Computed values

Task: estimate the GGA-PBEsol result for CoFe2Rh (P4/mmm) (shear strain of +3.38% between the [100] and [001] directions).
Answer: net magnetization 2.1 Bohr magnetons per atom

Q: What does GGA-PBEsol give for SbVO4 (I-4m2) (on the lattice of SbTaO4)?
A: The mean nearest-neighbour (NN) spacing is 1.991 angstrom and the ⟨d⟩ from the V site to its 6 NNs is 1.975 angstrom.

Q: What does AM05 give for SrMgTe2 (P4/mmm)?
A: The B_0 is 38 GPa.

Q: What does r2SCAN meta-GGA give for BaPbZr2O6 (Amm2) (at 12 GPa)?
A: The effective mass of electrons is 0.61 m_e.

Q: What does GGA-PBEsol give for ordered Hf0.25Zr0.75Se2 (P-4m2)?
A: The effective mass of electrons is 0.52 m_e.

Q: What does rev-vdW-DF2 give for O12S3Sn2 (R-3) ((0001)-plane biaxial strain: -3%, cell clamped out of plane) (remark: doubtful)?
A: The effective mass of electrons is 1.49 m_e.

Experimentally, AsIn (F-43m) has a volume of 27.79 Å³/atom (diffraction).
Task: estimate the r2SCAN meta-GGA result for WZ AsIn.
Answer: atomic volume 28 A^3/atom

Q: What does GGA-PBEsol give for HfO6Sr2Ti (I4/m) (-1% biaxial strain parallel to (001))?
A: The strain perpendicular to the (001) plane is 0.646 %.

Task: estimate the rVV10 result for CrMo3S4Se4 (P3m1) (-1.6% uniaxial strain parallel to [11-20]).
Answer: mean ε_trans 0.367 %

Task: estimate the PBE+U result for K2TlCrF6 (Fm-3m).
Answer: cell parameter a 9.125 angstrom

Q: What does GGA-PBE give for PtSi2Zr (Pmn21) (+1.2% biaxial strain parallel to (010))?
A: The atomic volume is 16 A^3/atom.

Task: estimate the HSEsol result for BiCl3 (Pm-3m).
Answer: calculated bandgap energy 1.5 eV

As measured, C (diamond, Fd-3m) at ambient pressure has an electronic permittivity of 5.5 (table mostly at 300 K) and a refractive index of 2.419 (at 589 nm, yellow light). As measured, C (graphite, P63/mmc) at ambient pressure has a size of the birefringence of 0.5 (single crystal).
Q: What does GGA-PBE give for C (Fd-3m) (at 6 GPa)?
A: The ε_∞ (isotropic average) is 5.836, the polarization-averaged long-wavelength refractive index is 2.416 and the n_e − n_o is 0.000.

Q: What does GFN1-xTB (tight binding) give for a freestanding sheet of ordered WSe1.5S0.5 (biaxial strain ε_∥ = +4.8%)?
A: The directionally averaged hole effective mass (harmonic mean) is 1.002 m_e, the strain-induced change in total energy is 51.52 meV/atom and the mean in-plane 2D stress (positive = tensile) is 5.102 N/m.

Task: estimate the DFT-LDA result for NbO8Ti2W (Immm) (+4.5% uniaxial strain parallel to [100]).
Answer: near-Fermi-level density of states (DOS, window half-width ≈ 0.4 eV) 0.591 states/eV per atom, strain-induced change in total energy 17.98 meV/atom and applied uniaxial stress (σ > 0 for tension) 11.89 GPa

Task: estimate the GGA-PBEsol result for CuFeNi2 (R3m).
Answer: c-axis unscreened plasma energy 4.778 eV, direction-averaged ρλ 7.029 10⁻¹⁶ Ω m², basal-plane ρλ 5.920 10⁻¹⁶ Ω m² and ρ × λ parallel to the c axis 11.24 10⁻¹⁶ Ω m²

Task: estimate the PET-OMAD-S+D3(BJ) (machine-learned potential) result for Al2InO6Y (R32) (-1% biaxial strain parallel to (0001)).
Answer: atomic volume 10 A^3/atom

In experiments on HfTiO4 (orthorhombic alpha-PbO2 type, disordered, Pbcn), the formation enthalpy is -2034 kJ/mol (powder, 298 K, oxide-melt solution calorimetry with tabulated oxide enthalpies).
Task: estimate the RPBE result for ordered Hf0.5Ti0.5O2 (P-4m2) (remark: doubtful: it includes the strain energy of another functional's geometry).
Answer: formation enthalpy -3.0 eV/atom

Q: What does GFN1-xTB (tight binding) give for ordered W0.25Mo0.75S2 (Imm2) (shear strain of +3.6% between the [100] and [001] directions) (remark: doubtful: it relaxed to a cell whose proportions differ from the given one's by over 8%)?
A: The directionally averaged hole effective mass (harmonic mean) is 0.953 m_e, the strain-induced change in total energy is 4.315 meV/atom and the stress in shear is 2.183 GPa.

Task: estimate the GGA-PBEsol result for Zr3SnO8 (Pm-3m).
Answer: ρ_calc 6.614 g/cm3, mean nearest-neighbour (NN) spacing 2.196 angstrom, cell parameter a 5.074 angstrom and ⟨d⟩ from the Sn site to its 8 NNs 2.195 angstrom

Q: What does WC give for GeHfO4 (P-4m2)?
A: The calculated bandgap energy is 0.9 eV.

Task: estimate the r2SCAN meta-GGA result for MnFeBr6 (R3).
Answer: maximum spin magnetic moment on a single atom 3.855 μ_B

Task: estimate the rVV10 result for Ag5V4 (I4/mmm).
Answer: near-Fermi-level density of states (DOS, window half-width ≈ 0.2 eV) 0.651 states/eV per atom

Q: What does GGA-PBE give for Al3Cu2Ir (P4mm) (at p = 1.5 GPa)?
A: The cell parameter a is 2.833 angstrom, the c is 10.69 angstrom, the ρ_calc is 7.748 g/cm3, the mean nearest-neighbour (NN) spacing is 2.586 angstrom and the ⟨d⟩ from the Ir site to its 12 NNs is 2.672 angstrom.